First-principles data

Compound  Symmetry  System  lab value  Theory  Remark  Result
LiKO  P4/nmm, tetragonal  -  -  AK13  -  calculated band-gap energy 6.17 eV
Ge5Si2C  Cmm2, orthorhombic  under 16 GPa  -  PBEsol  -  frequency of the lowest Γ-point optical mode (negative values denote imaginary frequencies) 52.29 cm^-1
VTiHf2N  P4/mmm, tetragonal  using the Hf2TiTaN cell parameters  -  rev-vdW-DF2  -  average DOS within approximately ±0.2 eV of the Fermi level 0.903 states/eV per atom; maximum local spin moment 0.000 Bohr magnetons
Sn2AlZn3Y3La3  Imm2, orthorhombic  -  -  MACE-MPA-0 (machine-learned potential)  -  formation energy -0.49 eV/atom
SrH2PbO2BrCl  Cm, monoclinic  under uniaxial strain of +3% in the [100] direction, other dimensions fixed  -  PET-OMat-S (machine-learned potential)  -  strain energy per atom 1.761 meV/atom; uniaxial stress σ (positive in tension) 0.864 GPa
ZnFr2F5  P4/mmm, tetragonal  +2% [110] uniaxial strain  -  PBEsol  without LO-TO splitting  maximum zone-center phonon frequency (no LO-TO splitting) 453 cm^-1
Ni2HfSi2  Fmmm, orthorhombic  -  -  HSEsol  -  average DOS within approximately ±0.4 eV of the Fermi level 0.351 states/eV per atom
Al3B2P5  Imm2  -  -  HSE06  -  calculated band-gap energy 1.29 eV
CrLi2OCl5  Cm, monoclinic  -  -  r2SCAN  without LO-TO splitting  maximum zone-center phonon frequency (no LO-TO splitting) 1079 cm^-1
fluorite-type SrBr2  -  -  SrBr2 (P4/n): volume 32.22 Å³/atom (diffraction)  HSE06+D3  -  volume per atom 33.4 Å³/atom
N  P6_3/mmc, hexagonal  -  -  rev-vdW-DF2  -  frequency of the lowest Γ-point optical mode (negative values denote imaginary frequencies) -59.49 cm^-1
Zn2HgCdS4  Amm2, orthorhombic  -  -  PET-OMat-S (machine-learned potential)  without LO-TO splitting  maximum zone-center phonon frequency (no LO-TO splitting) 298 cm^-1
ZrYAs  P4/nmm, tetragonal  -  -  PBEsol  -  bulk modulus B_0 101 GPa
ZnSr2O3  Imm2, orthorhombic  -  -  SevenNet-l3i5+D3(BJ) (machine-learned potential)  doubtful  frequency of the lowest Γ-point optical mode (negative values denote imaginary frequencies) 107.1 cm^-1
InLi5O4  P2/m, monoclinic  -  -  LDA  -  electron effective mass m* 0.52 m_0
AgPN2  I-42d, tetragonal  -  -  HSE06+BSE  -  refractive index n at 589 nm with electron-hole interaction 2.333